Computed values

[DFT-PBEsol] ZrPd2P2 in P-3m1: theoretical electronic band gap = 0.00 eV
[DD-RSH-CAM] BAl3P3As in P3m1: theoretical E_g (direct) = 1.306 eV
[DFT-r2SCAN] 3R beta-CuCNS in R3m, +1% [11-20] uniaxial strain (remark: without LO-TO splitting): highest optical phonon frequency at Γ = 2200 cm^-1; vs observed: unstrained CuCNS (3-layer polytype, R3m): highest zone-centre phonon 2173 cm⁻¹ (powder, Raman)
[HSE06+D3(BJ)] MoNbS2Se2 in P-6m2: E_form = -1.01 eV atom⁻¹
[DFT-r2SCAN] CaZnOS in P63mc, +0.75% uniaxial strain along [11-20]: atomic volume = 17.3 Å^3/atom
[HSEsol] TaN in I41md, +2.4% isotropic strain within the (001) plane: theoretical E_g (direct) = 1.146 eV
[DFT-PBEsol] CsYIn2Br3Cl3 in P1: crystallographic density D_x = 3.669 g/cm3, mean distance to the closest neighbouring atom = 2.825 Å, unit-cell edge length a = 7.189 Å, lattice parameter b = 7.890 Å, lattice parameter c = 8.051 Å, average nearest-neighbor distance for chlorine atoms = 2.622 Å
[PET-MAD-S 1.6+D3(BJ) (machine-learned potential)] chalcopyrite LiInSe2 in I-42d: directionally averaged lattice thermal conductivity κ_L at 300 K = 7.218 W/mK, κ_L perpendicular to c at 300 K = 6.745 W/mK, κ_ph ∥ c at 300 K = 8.163 W/mK, directionally averaged lattice thermal conductivity at 300 K without isotope scattering = 7.400 W/mK; vs observed: LiInSe2 (Pna21): thermal conductivity 4.9 W/(m K) (295 K)
[r²SCAN+D3(BJ)] Y3CuO6 in P2/m: electron band mass = 1.53 mₑ
[DFT (LDA)] Ruddlesden-Popper Ba2SnO4 in I4/mmm: atomic volume = 16.0 Å^3/atom; vs observed: volume 16.17 Å³/atom (diffraction)
[DFT-r2SCAN] AlIn3Ge2S2 in C2: atomic volume = 26.2 Å^3/atom
[HISS] ScHfMo4 in F-43m: theoretical electronic band gap = 0.00 eV
[DFT-r2SCAN] AgCu2Al in I4/mmm: crystallographic density D_x = 7.995 g/cm3, mean distance to the closest neighbouring atom = 2.669 Å, unit-cell edge length a = 3.820 Å, lattice parameter c = 7.457 Å, average distance from the Ag site to its 12 nearest neighbors = 2.680 Å
[DFT-r2SCAN] YHg2 in P6/mmm (remark: without LO-TO splitting): highest optical phonon frequency at Γ = 134 cm^-1
[DFT-PBEsol] Ti6TaMoGe4 in C2/m: atomic volume = 15.4 Å^3/atom
[DFT-PBEsol] Sr3GaO in Pm-3m: bulk modulus B = 42 GPa
[DFT-HSE06] BaGd2O3 in P-3m1 (remark: not the ground state): E_form = -2.71 eV atom⁻¹
[DFT-HSE06] HgZn3S4 in Cm: lowest ω_opt(Γ) (< 0 if imaginary) = 37.15 cm^-1
[DFT-PBEsol] Ga3PAs2 in P63mc: theoretical electronic band gap = 0.74 eV
[DFT-PBEsol] LaAuN in P4/nmm: N(E) within ~0.2 eV of E_F = 0.332 states/eV per atom, VRH shear modulus G = 57.53 GPa, isotropic Young's modulus in the Voigt–Reuss–Hill (VRH) scheme = 149.8 GPa, elastic stiffness coefficient c11 = 191.5 GPa, elastic stiffness coefficient c12 = 101.0 GPa, elastic stiffness coefficient c13 = 82.90 GPa
[DFT-r2SCAN] PtPd3Mn4 in I4/mmm: unit-cell edge length a = 4.091 Å, lattice parameter c = 14.19 Å, crystallographic density D_x = 10.26 g/cm3, mean distance to the closest neighbouring atom = 2.705 Å, minimum first-shell coordination distance d_min of Mn = 2.705 Å, maximum distance from Mn to its first-shell neighbors = 2.893 Å
[PET-MAD-S 1.6 (machine-learned potential)] RbKNaF3 in Imm2 (remark: doubtful: the cell and its end members may not have kept one structure): enthalpy of mixing ΔH_mix from the Immm end members RbNa2F3 and RbK2F3 = 27.46 meV atom⁻¹
[DFT (LDA)] FeCoNi2 in P4/mmm, -2% biaxial strain in the (001) plane: magnetic moment = 1.27 Bohr magnetons per atom
[DFT-PBEsol] SiGe3O8 in P-4 (remark: without LO-TO splitting): highest optical phonon frequency at Γ = 1008 cm^-1
[r²SCAN+rVV10] GeO in Imm2, at 2 GPa: lowest ω_opt(Γ) (< 0 if imaginary) = 132.8 cm^-1
[mBEEF] BaCaV2Ni2Sb4 in C222 (remark: doubtful: it includes the strain energy of another functional's geometry): E_form = -0.50 eV atom⁻¹
[DFT-r2SCAN] CaRh3Ga2 in P6/mmm, on the lattice of LaRh3Ga2: ab-plane electron-phonon resistivity at 300 K = 72.41 uOhm cm, c-axis electron-phonon resistivity at 300 K = 8.400 uOhm cm, λ = 0.899, electronic mean free path ℓ at 300 K = 7.158 nm
[DFT-PBEsol] La2PdCuAl4 in Amm2: Debye temperature from elastic wave velocities = 316.1 K
[DFT (LDA)] tetragonal BaWO4: atomic volume = 15.8 Å^3/atom
[PET-OMat-S (machine-learned potential)] Mg2PtAuGa in C2/c: E_form = -0.60 eV atom⁻¹
[DFT-HSE06] Zr4TeS3 in Pmm2: atomic volume = 19.0 Å^3/atom
[DFT-HSE06] Pb4Ge3Sn in Cm: E_form = 0.31 eV atom⁻¹